Crystal & Space group & Theory & Cell volume per atom [Å^3/atom] & observed \\
\hline
BaLaAu$_4$ & #119 & r²SCAN & 27 & - \\
full-Heusler Co2ZrGa & Fm-3m & r²SCAN & 14 & - \\
AgCdF4 & I4/mcm & r²SCAN & 13 & - \\
TiPtCu & I4mm & r²SCAN & 14 & - \\
Ta$_4$Mo$_3$ & #166 & r²SCAN & 17 & - \\
Na$_2$YPuO$_4$ & #10 & r²SCAN+U & 14 & - \\
U$_3$Pd$_3$Sb$_4$ & #220 & r²SCAN & 23 & - \\
CaMgCl$_4$ & #10 & r²SCAN+rVV10 & 25 & - \\
Ca$_4$AgAl & #123 & r²SCAN & 31 & - \\
RbAgHCl$_3$ & #12 & r²SCAN+rVV10 & 25 & - \\
Mg$_3$Zn$_4$Ga$_2$ & #12 & r²SCAN & 17 & - \\
Sc$_2$NiPt$_2$Cu & #72 & r²SCAN & 16 & - \\
BaNb3Te3 & P21/m & r²SCAN+rVV10 & 28 & - \\
Zr$_6$Zn$_{23}$Si & #225 & r²SCAN & 15 & - \\
B2 SmCd & - & r²SCAN & 27 & volume = 26.81 Å³/atom (diffraction) \\
RhPdZnIn & #47 & r²SCAN & 15 & - \\
GeSb$_3$Se$_6$ & #146 & r²SCAN+rVV10 & 30 & - \\
CuMn$_5$Cl$_{12}$ & #12 & r²SCAN+U+rVV10 & 22 & - \\
Mn$_2$Co & #74 & r²SCAN & 13 & - \\
La$_3$GeP & #59 & r²SCAN+rVV10 & 29 & - \\
ScPtZn4 & Pmma & r²SCAN & 16 & - \\
Sc3Nb2C4 & C2/m & r²SCAN & 14 & - \\
PdRh$_2$Te$_4$ & #12 & r²SCAN & 23 & - \\
Cs3RbW2S8 & P-3m1 & r²SCAN+rVV10 & 34 & - \\